With r2SCAN+U, we obtain for rhombohedral NaLi₂CoF₆ (space group No. 146) an atomic volume of 10.7 Å³/atom.
With r2SCAN+rVV10, we obtain for orthorhombic Au₂HgP₂ (space group No. 63) an atomic volume of 20.6 Å³/atom.
With r2SCAN+rVV10, we obtain for orthorhombic Rb₂AgVSe₄ (space group No. 70) a total (electronic + ionic) dielectric constant of 7.5.
Calculations on KICl (space group I4/mmm) with r2SCAN, of the electrons alone, at long wavelengths yield a linear birefringence of 0.621 and an optical refractive index of 1.808.
With DFT-r2SCAN, we obtain for alpha-SnO an atomic volume of 17.9 Å³/atom. As measured, SnO (P4/nmm) has a volume of 18.13 Å³/atom (296 K, diffraction).
Calculations on cubic PdGeSe (space group No. 198) with r2SCAN+rVV10 yield a density of 7.72 g/cm^3 and a cohesive energy of 4.16 eV atom⁻¹.
Calculations on rhombohedral TbOCl (space group No. 166) with r2SCAN+rVV10 yield a density of 6.01 g/cm^3 and a decomposition energy ΔE_d (compound minus competing phases) of 24 meV per atom.
With DFT-HSE06, we obtain for tetragonal Pb₃TiO₆ (space group No. 100) a calculated smallest valence-to-conduction band separation at the same k-point of 2.19 eV and a calculated band gap including spin-orbit coupling of 2.15 eV.